Compound; Symmetry; System; Functional; Remark; top zone-centre optical mode [1/cm]; experiment
CSi3; #115; at 9 GPa; Tersoff (force field); without LO-TO splitting; 946; -
Ca2CuO2Br2; -; 2D sheet, +2.4% in-plane biaxial strain; PBEsol; without LO-TO splitting; 549; -
Sc7GaN8; P-6m2; -; PET-OMAD-S (machine-learned potential); without LO-TO splitting; 675; -
ordered Sn0.5Ge0.5O2; #65; -; LDA; without LO-TO splitting; 794; -
InAl2BP4; P3m1; +1.5% uniaxial strain along [0001]; PBEsol; without LO-TO splitting; 662; -
δ-GaSe; #186; under biaxial strain of -2.4% in the (0001) plane; r2SCAN+D3(BJ)-ATM; without LO-TO splitting; 319; unstrained GaSe (P-6m2): highest zone-centre phonon = 306 cm⁻¹ (Raman)
Ta2NbVO10; #6; -; PET-OMat-S (machine-learned potential); without LO-TO splitting; 972; -
Sc3C2I; #164; -; PET-OMAD-S (machine-learned potential); without LO-TO splitting; 566; -